{"compound": "C28H16N2", "space_group": "C2/c, monoclinic", "system": "P = 1.5 GPa", "experiment": "C28H16N2 (C2/c) at ambient pressure: volume = 10.38 Å³/atom (190 K, diffraction)", "method": "HSE06+D3", "V/N [A^3/atom]": 9}
{"compound": "Ag6SbPSe6", "space_group": "R3, rhombohedral", "method": "MACE-MPA-0 (machine-learned potential)", "V/N [A^3/atom]": 25}
{"compound": "YLa2O4Cl", "space_group": "P4/mmm, tetragonal", "method": "SOGGA", "V/N [A^3/atom]": 17}
{"compound": "La18Ir3CoNi2", "space_group": "P-1, triclinic", "method": "PBEsol", "V/N [A^3/atom]": 33}
{"compound": "CuZr2Sb3", "space_group": "P-4m2", "experiment": "volume = 22.51 Å³/atom (diffraction)", "method": "SCAN+rVV10", "V/N [A^3/atom]": 22}
{"compound": "In4S2Se3Te", "space_group": "Pm", "system": "at 1.5 GPa", "method": "rev-vdW-DF2", "V/N [A^3/atom]": 26}
{"compound": "Hf3Rh", "space_group": "Pm-3n, cubic", "method": "BLYP", "V/N [A^3/atom]": 20}
{"compound": "Mo2NiCuAl4", "space_group": "Amm2, orthorhombic", "method": "r2SCAN+rVV10", "V/N [A^3/atom]": 14}
{"compound": "Ba2Cd2As2O", "space_group": "I4/mmm", "method": "PBEsol", "V/N [A^3/atom]": 25}
{"compound": "LiLaSe2", "space_group": "R-3m, rhombohedral", "method": "AM05", "V/N [A^3/atom]": 25}
{"compound": "CsNaMgPb", "space_group": "Ama2", "system": "+1.5% uniaxial strain along [001]", "method": "PET-OMat-S (machine-learned potential)", "V/N [A^3/atom]": 42}
{"compound": "CaPt3Si2", "space_group": "P6/mmm, hexagonal", "method": "BLYP", "V/N [A^3/atom]": 19}
{"compound": "HgZn6S7", "space_group": "R3m, rhombohedral", "method": "Stillinger-Weber (force field)", "V/N [A^3/atom]": 20}
{"compound": "Ru5Mn3", "space_group": "I4/mmm, tetragonal", "method": "PBEsol", "remark": "not the ground state", "V/N [A^3/atom]": 12}
{"compound": "Cd6MgZnS6Se2", "space_group": "Fmm2, orthorhombic", "system": "+2.4% equibiaxial strain in (010)", "method": "r²SCAN", "V/N [A^3/atom]": 26}
{"compound": "CrFe3S6", "space_group": "R-3, rhombohedral", "method": "MACE-MPA-0 (machine-learned potential)", "V/N [A^3/atom]": 15}
{"compound": "HfTiPd6", "space_group": "P4/mmm", "method": "PET-OMat-S (machine-learned potential)", "V/N [A^3/atom]": 16}
{"compound": "In5N2P3", "space_group": "Imm2", "method": "PET-OMat-S (machine-learned potential)", "V/N [A^3/atom]": 22}
{"compound": "ZrCo5", "space_group": "F-43m, cubic", "method": "HISS", "V/N [A^3/atom]": 14}
{"compound": "TaCo", "space_group": "Immm, orthorhombic", "method": "HSE06", "V/N [A^3/atom]": 14}
{"compound": "SnAs2Se2Te2", "space_group": "I-4m2", "method": "PBEsol", "V/N [A^3/atom]": 26}
{"compound": "InGa3BP5", "space_group": "R3m", "system": "-1.5% biaxial strain in the (11-20) plane", "method": "r²SCAN", "V/N [A^3/atom]": 19}
{"compound": "fluorite TiO2", "experiment": "TiO2 (P42/mnm): volume = 10.41 Å³/atom (diffraction)", "method": "r²SCAN", "V/N [A^3/atom]": 9}
{"compound": "AgAl5", "space_group": "P4/mmm, tetragonal", "method": "PET-OMat-S (machine-learned potential)", "V/N [A^3/atom]": 17}
{"compound": "TaCo2Al5", "space_group": "I4/mmm, tetragonal", "system": "P = 3 GPa", "method": "r2SCAN+rVV10", "V/N [A^3/atom]": 13}
{"compound": "VSTe", "space_group": "P2/m", "method": "LDA", "remark": "doubtful", "V/N [A^3/atom]": 20}
{"compound": "Fe3Mn2PdNi6", "space_group": "Pmm2", "method": "MACE-MPA-0 (machine-learned potential)", "V/N [A^3/atom]": 12}
{"compound": "HfAlGa2", "space_group": "P4/mmm", "method": "r²SCAN", "V/N [A^3/atom]": 17}
{"compound": "Ta2W3Ti2", "space_group": "R-3m, rhombohedral", "method": "HISS", "V/N [A^3/atom]": 16}
{"compound": "HfZr4Zn", "space_group": "P4/mmm", "system": "-1.5% biaxial strain in the (100) plane", "method": "r²SCAN", "V/N [A^3/atom]": 21}
{"compound": "Ti2Co7", "space_group": "Fmmm, orthorhombic", "method": "EAM (force field)", "V/N [A^3/atom]": 13}
{"compound": "SrLaFeSnO6", "space_group": "Pc, monoclinic", "method": "r2SCAN+rVV10", "remark": "not the ground state", "V/N [A^3/atom]": 13}